Simulation summary

MACE-MPA-0 (machine-learned potential) run on LaCuPO [R-3m, rhombohedral] (remark: without LO-TO splitting) finished: highest zone-center phonon frequency = 383 cm⁻¹
PET-OMAD-S+D3(BJ) (machine-learned potential) run on InSbSSe2 [P3m1, trigonal] (remark: without LO-TO splitting) finished: highest zone-center phonon frequency = 236 cm⁻¹
PET-OMat-S+D3(BJ) (machine-learned potential) run on Li6AsBi [P-6m2, hexagonal] (remark: without LO-TO splitting) finished: highest zone-center phonon frequency = 483 cm⁻¹
PET-OMat-S (machine-learned potential) run on CdV2O4 [Cmcm] (remark: not the ground state; doubtful: it relaxed to a cell whose proportions differ from the given one's by over 8%; without LO-TO splitting) finished: highest zone-center phonon frequency = 613 cm⁻¹
BEEF-vdW run on CrCu3 [Pm-3m, cubic] (remark: not the ground state; without LO-TO splitting) finished: highest zone-center phonon frequency = 241 cm⁻¹
PET-MAD-S 1.6+D3(BJ) (machine-learned potential) run on Rb2Na2Ag2SbP [Pm, monoclinic] (remark: without LO-TO splitting) finished: highest zone-center phonon frequency = 308 cm⁻¹
HSE06 run on Pt7In [Fm-3m, cubic] (remark: without LO-TO splitting) finished: highest zone-center phonon frequency = 202 cm⁻¹
PBEsol run on PuRu [Pm-3m] (remark: doubtful; without LO-TO splitting) finished: highest zone-center phonon frequency = 123 cm⁻¹
HSE06 run on Ti2MoPt [P4/mmm, tetragonal] (remark: without LO-TO splitting) finished: highest zone-center phonon frequency = 323 cm⁻¹
PET-OMat-S (machine-learned potential) run on Rh4AuIn3 [P4/mmm, tetragonal] (remark: without LO-TO splitting) finished: highest zone-center phonon frequency = 201 cm⁻¹
PET-OMat-S (machine-learned potential) run on InCuPbS3 [Ama2, orthorhombic] (remark: without LO-TO splitting) finished: highest zone-center phonon frequency = 293 cm⁻¹
PET-OMat-S (machine-learned potential) run on CoPd2 [Pnma, orthorhombic] (remark: without LO-TO splitting) finished: highest zone-center phonon frequency = 222 cm⁻¹
SevenNet-0 (machine-learned potential) run on Y2ScMo9 [R-3m, rhombohedral] (remark: without LO-TO splitting) finished: highest zone-center phonon frequency = 213 cm⁻¹
MACE-MPA-0 (machine-learned potential) run on PuPt [R-3m, rhombohedral] (remark: not the ground state; without LO-TO splitting) finished: highest zone-center phonon frequency = 113 cm⁻¹
MACE-MPA-0 (machine-learned potential) run on Fe14CoPd [I4/mmm, tetragonal] (remark: without LO-TO splitting) finished: highest zone-center phonon frequency = 257 cm⁻¹
PET-OMat-S (machine-learned potential) run on VMnFe4 [F-43m, cubic] (remark: without LO-TO splitting) finished: highest zone-center phonon frequency = 401 cm⁻¹
WC run on Li4HfS4 [I-42m, tetragonal] (remark: without LO-TO splitting) finished: highest zone-center phonon frequency = 446 cm⁻¹
PET-MAD-S 1.6 (machine-learned potential) run on Ag2SiS3 [Cmc21, orthorhombic] (remark: without LO-TO splitting) finished: highest zone-center phonon frequency = 568 cm⁻¹
PET-OMat-S (machine-learned potential) run on In4Ga3P5As2 [R3m, rhombohedral] (remark: without LO-TO splitting) finished: highest zone-center phonon frequency = 232 cm⁻¹
PBEsol run on MgPt2 [Pnma, orthorhombic] (remark: without LO-TO splitting) finished: highest zone-center phonon frequency = 309 cm⁻¹
SevenNet-l3i5 (machine-learned potential) run on HgWO4 (mercuric tungstate) [I41/a, tetragonal] (remark: without LO-TO splitting) finished: highest zone-center phonon frequency = 821 cm⁻¹ [observed: HgWO4 (C2/c): highest zone-centre phonon = 924 cm⁻¹ (powder, Raman scattering at ambient pressure)]
PBEsol run on MgZnSe2 [P-6m2, hexagonal], under uniaxial strain of +3% in the [0001] direction, other dimensions fixed (remark: without LO-TO splitting) finished: highest zone-center phonon frequency = 322 cm⁻¹
MACE-MPA-0 (machine-learned potential) run on BeMg2Se2Te [P3m1, trigonal] (remark: without LO-TO splitting) finished: highest zone-center phonon frequency = 489 cm⁻¹
MACE-MPA-0 (machine-learned potential) run on MnGaSi [Pnma, orthorhombic] (remark: without LO-TO splitting) finished: highest zone-center phonon frequency = 346 cm⁻¹
HSE12s run on Cu2AlGaO4 [R-3m, rhombohedral] (remark: without LO-TO splitting) finished: highest zone-center phonon frequency = 824 cm⁻¹
PBEsol run on Ga2AlPAs2 [Imm2], -1% biaxial strain in the (010) plane (remark: without LO-TO splitting) finished: highest zone-center phonon frequency = 421 cm⁻¹
PET-OMat-S (machine-learned potential) run on Pt4In [Imma] (remark: without LO-TO splitting) finished: highest zone-center phonon frequency = 185 cm⁻¹
PET-MAD-S 1.6 (machine-learned potential) run on As3Te2S2 [C2/m, monoclinic] (remark: without LO-TO splitting) finished: highest zone-center phonon frequency = 317 cm⁻¹
PBEsol run on Ba5Ga6 [P-6m2, hexagonal] (remark: without LO-TO splitting) finished: highest zone-center phonon frequency = 200 cm⁻¹
PET-MAD-S 1.6+D3(BJ) (machine-learned potential) run on TiSe5 [Cmcm] (remark: without LO-TO splitting) finished: highest zone-center phonon frequency = 335 cm⁻¹
PBEsol run on Ti2Pd4Ni2B [I4/mmm, tetragonal] (remark: without LO-TO splitting) finished: highest zone-center phonon frequency = 607 cm⁻¹
PET-OMat-S (machine-learned potential) run on YAg4Ga [Cmmm, orthorhombic] (remark: without LO-TO splitting) finished: highest zone-center phonon frequency = 210 cm⁻¹